Calculated properties

crystal	symmetry	case	experiment	functional	result
SrNiCoF6	#163	at 300 K	-	r2SCAN+U	lattice thermal conductivity along the a axis 4.0 W/m·K; b-direction phonon thermal conductivity kph 4.0 W/m·K; κL along c 3.3 W/m·K
cubic antiperovskite Ca3SnO	-	at 300 K	Ca3SnO (Pm-3m): thermal conductivity = 1.7 W/(m K) (polycrystal, doped, 290 K, four-contact measurement)	DFT (r2SCAN)	κL 7.0 W/m·K; lattice thermal conductivity κ_pure of isotopically pure material 7.1 W/m·K; polycrystalline lattice thermal conductivity (100 nm grain size) 5.2 W/m·K; thermal diffusivity of the lattice 4.1 mm²/s; ρc_v 1.71 MJ/(m³ K); anharmonic linewidth/frequency (heat-capacity-weighted, %) 1.5
Ba2YAg5Se6	#12	at 300 K	-	r2SCAN+rVV10	κL 0.58 W/m·K; lattice thermal conductivity κ_pure of isotopically pure material 0.58 W/m·K; polycrystalline lattice thermal conductivity (100 nm grain size) 0.51 W/m·K; thermal diffusivity of the lattice 0.36 mm²/s; ρc_v 1.60 MJ/(m³ K); anharmonic linewidth/frequency (heat-capacity-weighted, %) 7.2
BaC2O2N2	#167	at 600 K	-	DFT (r2SCAN)	κL 0.89 W/m·K; lattice thermal conductivity κ_pure of isotopically pure material 0.89 W/m·K; polycrystalline lattice thermal conductivity (100 nm grain size) 0.83 W/m·K; thermal diffusivity of the lattice 0.38 mm²/s; ρc_v 2.31 MJ/(m³ K); anharmonic linewidth/frequency (heat-capacity-weighted, %) 7.6